DFT results

With r²SCAN, we obtain for Ni2ZnGa intermetallic in P4/mmm, tetragonal an enthalpy of formation of -0.32 eV atom⁻¹.
Calculations on the thallium lead bromide Tl2PbBr6 in Fm-3m, cubic with HSEsol yield a calculated smallest direct gap of 0.93 eV, a calculated Eg (with SOC) of 0.86 eV, a ρ_calc of 6.30 g/cm3 and a decomposition energy ΔEd (compound minus competing phases) of 122 meV per atom.
Calculations on BaNiSi2O6 in C2/c with r²SCAN+U yield an enthalpy of formation of -2.82 eV atom⁻¹.
With r²SCAN+U, we obtain for the lanthanum cobalt titanium oxide La4Co3TiO12 in P-1, triclinic a net magnetic moment μ of 0.05 μ_B/atom.
With TASK, we obtain for KLaSiS4 in P21 a calculated min. direct gap minus Eg (TASK mGGA) of 0.06 eV.
With r²SCAN, we obtain for trirutile CoSb2O6 an enthalpy of formation of -1.51 eV atom⁻¹.
In experiments on LiCa2C3H (P4/mbm), the volume is 12.48 Å³/atom (150 K, diffraction). Calculations on LiCa2C3H in P4/mbm, tetragonal with PBE yield an average volume per atom of 12.5 A^3/atom.
Calculations on GdCoSn intermetallic in Pnma, orthorhombic with PBE yield a net magnetic moment μ of 0.00 μ_B/atom.
With PBE, we obtain for the titanium iron silicide TiFeSi in Ima2, orthorhombic a net magnetic moment μ of 0.05 μ_B/atom.
With r²SCAN, we obtain for the lanthanum magnesium rhenium oxide La2MgReO6 in P2_1/c, monoclinic an enthalpy of formation of -2.99 eV atom⁻¹.
Calculations on the yttrium chromium titanium oxide YCr3Ti4O12 in Im-3, cubic with r²SCAN+U (remark: the magnetic order is undecided) yield a net magnetic moment μ of 0.25 μ_B/atom.
Experimentally, Na2C2 (I41/acd) has a density of 1.575 g/cm³ (288 K). With r²SCAN, we obtain for the sodium carbide Na2C2 in Immm, orthorhombic a ρ_calc of 1.61 g/cm3 and a decomposition energy ΔEd (compound minus competing phases) of 125 meV per atom.